First-principles data

We ran PET-OMat-S (machine-learned potential) on ZrTa2Rh9 in P-3m1, No. 164 (uniaxial strain ε = -2% along [11-20]) and found that its E_strain is 7.318 meV/atom and its applied uniaxial stress (σ > 0 for tension) is -8.079 GPa.
When Nb2Pd in I4/mcm, No. 140 (fixed Nb2Ni cell) is calculated with HSE12, the average DOS within approximately ±0.2 eV of the Fermi level is 0.770 states/eV per atom.
We ran r2SCAN on MgAl2Te4 in P4/nbm, No. 125 and found that its E_f is -0.54 eV atom⁻¹.
When Fe6Co2NiPd3 in C2/m, No. 12 is calculated with EAM (force field), the polycrystalline shear modulus in the Voigt-Reuss-Hill approximation is 48.70 GPa, the isotropic Young's modulus in the Voigt–Reuss–Hill (VRH) scheme is 132.2 GPa, the max. Γ phonon freq. (computed cell) is 269.7 cm^-1, the energy of mixing ΔE_mix (reference states: Fe2NiPd and Fe2CoPd, both in space group Cmmm) is 0.070 meV/atom, the Poisson's ratio ν_H in the Hill approximation is 0.357 and the polycrystalline longitudinal sound velocity is 4.884 km/s.
We ran PBEsol on ordered Ta0.5Nb0.5WMo4 in P-1, No. 2 (remark: without LO-TO splitting) and found that its highest optical phonon frequency at Γ is 275 cm^-1.
We ran r2SCAN on ScNiF6 in R-3, No. 148 (at 6 GPa) and found that its unit-cell edge length a is 4.784 Å, its cell length c is 13.54 Å, its density ρ is 4.041 g cm⁻³, its mean nearest-neighbour (NN) spacing is 1.894 Å, its shortest bond length from Sc to its first coordination sphere is 2.004 Å and its d_max from Sc to its first coordination shell is 2.004 Å.
We ran PET-OMat-S (machine-learned potential) on GaAl4N5 in Immm (at 9 GPa) and found that its mean atomic volume is 8.4 Å^3/atom.
When La2Ni3P4 in P-4m2, No. 115 is calculated with PBEsol, the elastic constant C33 is 203.2 GPa, the elastic constant C44 is 93.70 GPa, the Poisson's ratio ν_H in the Hill approximation is 0.251, the polycrystalline longitudinal sound velocity is 6.053 km/s, the transverse wave speed c_T in a polycrystalline solid is 3.491 km/s and the θ_D from elastic constants is 456.4 K.
When CaScCu2Pb2 in P-3m1 is calculated with r²SCAN+rVV10, the mean atomic volume is 21.8 Å^3/atom.
When BaMg3La2 in P4/mmm, No. 123 is calculated with revTPSS, the average DOS within approximately ±0.4 eV of the Fermi level is 1.022 states/eV per atom.
We ran LDA (VWN) on L11 PtCu and found that its average DOS within approximately ±0.2 eV of the Fermi level is 0.433 states/eV per atom and its average v_F is 7.298 10⁵ m/s.
When zircon scandium vanadate is calculated with r2SCAN, the max. Γ phonon freq. (computed cell) is 935.7 cm^-1.
We ran GW (G0W0@HSE06) on Nb2Fe3Sn2 in R3m, No. 160 and found that its theoretical bandgap energy is 0.57 eV.
We ran PBEsol on Sr2Zn2O2SeTe in P3m1 and found that its lowest Γ-point phonon frequency excluding acoustic modes (imaginary reported as negative) is 46.35 cm^-1.
When Rb5AgC2O6F2 in Pm is calculated with LDA (remark: doubtful: it includes the strain energy of another functional's geometry), the E_f is -2.02 eV atom⁻¹.
We ran PBEsol on LaCN2F in P21/m and found that its E_f is -1.73 eV atom⁻¹.
We ran r2SCAN on Ni2In-type MnCoGe and found that its average DOS within approximately ±0.2 eV of the Fermi level is 0.395 states/eV per atom, its spin polarization near E_F is -1.18 % and its max. atomic spin moment m_s is 3.660 μ_B. When it is measured, the ordered moment is 2.4 μB (hexagonal Ni2In-type, for Mn, NMR).
When CaZnMo2O8 in I-4, No. 82 is calculated with PBEsol, the relative permittivity ε_r (electronic contribution, averaged over directions) is 4.874, the long-wavelength refractive index n_∞ averaged over polarisation directions is 2.208 and the signed birefringence (n_ε − n_ω) is -0.012.
When ZnGeO3 in Amm2 (+1.6% uniaxial strain along [010]) is calculated with PET-OMat-S+D3(BJ) (machine-learned potential), the mean atomic volume is 14.6 Å^3/atom.
When Zr2RuZn in P4/mmm, No. 123 is calculated with optB86b-vdW (remark: doubtful), the average v_F is 3.379 10⁵ m/s.
We ran r²SCAN-L on InGa2BAs4 in R3m, No. 160 and found that its theoretical bandgap energy is 0.00 eV.
When Fe3Zn in P4/mmm is calculated with PBEsol (remark: doubtful: it relaxed to a cell whose proportions differ from the given one's by over 8%), the lowest Γ-point phonon frequency excluding acoustic modes (imaginary reported as negative) is 140.1 cm^-1.
We ran r2SCAN on CaAuC2 in Amm2, No. 38 and found that its density ρ is 7.239 g cm⁻³, its mean nearest-neighbour (NN) spacing is 1.889 Å, its unit-cell edge length a is 3.751 Å, its b-axis lattice constant is 4.804 Å, its cell length c is 6.646 Å and its mean bond length between the Au site and its 4 nearest neighbours is 2.169 Å.
When SrPd2As2 in I4/mmm, No. 139 (fixed SrCo2As2 cell) is calculated with r2SCAN, the mean nearest-neighbour (NN) spacing is 2.634 Å and the mean bond length between the Pd site and its 4 nearest neighbours is 2.515 Å.
When HfAg in P21/m, No. 11 is calculated with HSE06, the mean atomic volume is 20.1 Å^3/atom.
When Be2Al2Si2P3N3 in P1 is calculated with HSE06, the electron effective mass is 0.45 m_0.
We ran PBEsol on Ba2SrNa in Pmmm, No. 47 (remark: without LO-TO splitting) and found that its highest optical phonon frequency at Γ is 109 cm^-1.
We ran r2SCAN on ordered In0.25Ga0.5Al0.25Sb in R3m, No. 160 and found that its density ρ is 5.217 g cm⁻³, its mean nearest-neighbour (NN) spacing is 2.680 Å, its unit-cell edge length a is 4.419 Å, its cell length c is 43.38 Å and its mean bond length between the Sb site and its 4 nearest neighbours is 2.709 Å.
When Ca3Zn in Pm-3m, No. 221 is calculated with LDA, the theoretical bandgap energy is 0.00 eV.
When Lu2ZrInO in P4/mmm, No. 123 is calculated with r2SCAN, the out-of-plane (c-axis) ρλ product is 17.04 10⁻¹⁶ Ω m².
When ordered ZrS0.5SeTe0.5 in P3m1, No. 156 is calculated with rVV10 (remark: without LO-TO splitting), the highest optical phonon frequency at Γ is 288 cm^-1.
When SnPbSi in P3m1 is calculated with LDA, the lowest Γ-point phonon frequency excluding acoustic modes (imaginary reported as negative) is 28.15 cm^-1.